Computed values

* BiAu(10-10) surface (P6<sub>3</sub>/mmc), 7.9 Å slab: DFT (r2SCAN) (remark: doubtful) density of states within about 0.2 eV of the Fermi energy 0.295 states/eV per atom
* AgNO<sub>3</sub>(001) surface (P2<sub>1</sub>2<sub>1</sub>2), 5.1 Å slab: HSEsol ionization potential (IP) 8.0 eV
* AlPt<sub>2</sub>Hf<sub>2</sub>Sb (I-42d): MACE-MPA-0+D3(BJ) (machine-learned potential) frequency of the lowest Γ-point optical mode (negative values denote imaginary frequencies) 89.14 1/cm
* Co3CuAl2 (P4mm), (110) surface, 3.9 Å film: DFT (PBEsol) surface energy σ 2.0 J/m²
* Al<sub>5</sub>PdY<sub>3</sub>(10-10) surface (P-62m), 18.1 Å slab: SOGGA (remark: doubtful: it includes the strain energy of another functional's geometry) surface energy σ 1.7 J/m²
* PtRh<sub>2</sub>Ir(11-20) surface (R-3m), 4.1 Å slab: MS0 density of states within about 0.2 eV of the Fermi energy 2.132 states/eV per atom
* NaCl-type HfC, Na<sub>Hf</sub> defect, site fraction 1/16: DFT (r2SCAN) a 4.651 angstrom, mean distance between the dopant and its 6 nearest neighbours 2.434 angstrom, relative change in mean atomic volume 0.691 %
* Al6C3N2 (R-3m), Mn substituting for Al (next to 1 C and 3 N), 1 in 24: hybrid DFT (HSE06) calculated width of the largest electronic gap close to E<sub>F</sub> 0.566 eV, calculated gap between the highest occupied and lowest unoccupied levels 0.000 eV, M<sub>tot</sub> per cell 4 μ_B, largest local spin magnetic moment μ<sub>spin</sub> 4.185 μ_B
* HfMnAs<sub>2</sub>O<sub>8</sub> (I-4m2), V<sub>O</sub><sup>0</sup> defect (2-fold site), supercell of 36 atoms: r2SCAN+rVV10 (remark: not the ground state) M<sub>tot</sub> per cell 15 μ_B, largest local spin magnetic moment μ<sub>spin</sub> 4.415 μ_B
* NbC (Amm2): LAK calculated E<sub>gap</sub> 0.0 eV [expt.: NbC (Fm-3m): band gap 0 eV (a metal, no gap)]
* ZnNi<sub>3</sub> (I4/mmm), V<sub>Ni</sub><sup>0</sup> defect (site 3 of 3), supercell of 32 atoms: DFT (PBEsol) density of states within about 0.4 eV of the Fermi energy 1.189 states/eV per atom, spin polarization near the Fermi level -30.54 %, M<sub>tot</sub> per cell 7.096 μ_B, largest local spin magnetic moment μ<sub>spin</sub> 0.441 μ_B
* CoIr<sub>4</sub> (I4/m): BEEF-vdW net spin moment 0.4 μ_B/atom
* In<sub>2</sub>Co<sub>3</sub>O<sub>8</sub>(110) surface (C2/m), 9.9 Å slab: PET-OMat-S (machine-learned potential) surface energy σ 1.0 J/m²
* Y<sub>8</sub>CTe<sub>3</sub>S<sub>3</sub> (R-3m), V<sub>Y</sub><sup>0</sup> defect (3-fold site), 30-atom host supercell, chemical potentials taken from the elemental phases: DFT (PBEsol) defect formation enthalpy ΔH<sub>f</sub> 2.1 eV
* Ga8Se3S5 (Cm): PET-OMat-S+D3(BJ) (machine-learned potential) Hill-averaged shear modulus G<sub>H</sub> 21.52 GPa, E<sub>VRH</sub> 53.37 GPa, max. Γ phonon freq. (computed cell) 340.8 1/cm, mixing energy relative to GaSe and GaS in the P63/mmc structure 5.984 meV/atom, Poisson's ratio (Hill) 0.240
* Ga<sub>3</sub>Rh<sub>2</sub>Sr<sub>2</sub> (C2/m), Co<sub>Rh</sub> defect, site fraction 1/8: DFT (PBEsol) (remark: doubtful: the cells may differ in a second way, such as a distortion that only some of them made, so their differences needn't come from the stated change) energy of substitution 1.2 eV
* W<sub>2</sub>P<sub>3</sub> (C2/m), Se<sub>P</sub> defect (site 1 of 3), site fraction 1/18: DFT (r2SCAN) energy of substitution 0.4 eV
* VO2 (P-1), (100) surface, 13.8 Å film: DFT (PBEsol) calculated E<sub>gap</sub> 0.0 eV [expt.: bulk VO2 (P-1): band gap 0.6 eV (infrared micro-reflectance and micro-ellipsometry)]
* Bi<sub>3</sub>Se<sub>3</sub>O (P6<sub>3</sub>/m), Cl<sub>O</sub> defect, site fraction 1/4: DFT (r2SCAN) mean distance between the dopant and its 3 nearest neighbours 3.093 angstrom, relative change in mean atomic volume -0.813 %
* Si<sub>3</sub>Ge<sub>2</sub>Sn(100) surface (I-4m2), slab thickness 6.0 Å, H-passivated: WC CBM depth below vacuum 3.4 eV
* SnScO<sub>2</sub> (R-3m): DFT-LDA density of states within about 0.4 eV of the Fermi energy 0.122 states/eV per atom
* Au<sub>2</sub>Rh<sub>2</sub>Sr<sub>4</sub>CN (I4/mmm): PBEsol+DMFT calculated E<sub>gap</sub> 0.0 eV
* Ni<sub>5</sub>PdFe<sub>4</sub> (Pmmm), V<sub>Ni</sub><sup>0</sup> defect (site 2 of 3), 40-atom host supercell, chemical potentials taken from the elemental phases: r2SCAN+rVV10 (remark: doubtful: it includes the strain energy of another functional's geometry) defect formation enthalpy ΔH<sub>f</sub> 2.1 eV
* IrKSe<sub>2</sub>(11-20) surface (R-3m), 7.7 Å slab: r2SCAN+SOC calculated min. direct gap 0.593 eV